First-principles data

Crystal & observed & Theory & Calculated band gap [eV] \\
\hline
pyrite-type ZnO$_{2}$ & ZnO2 (Pa-3): band gap 4.5 eV (nanostructure, optical measurement) & hybrid DFT (HSE06) & 4.4 \\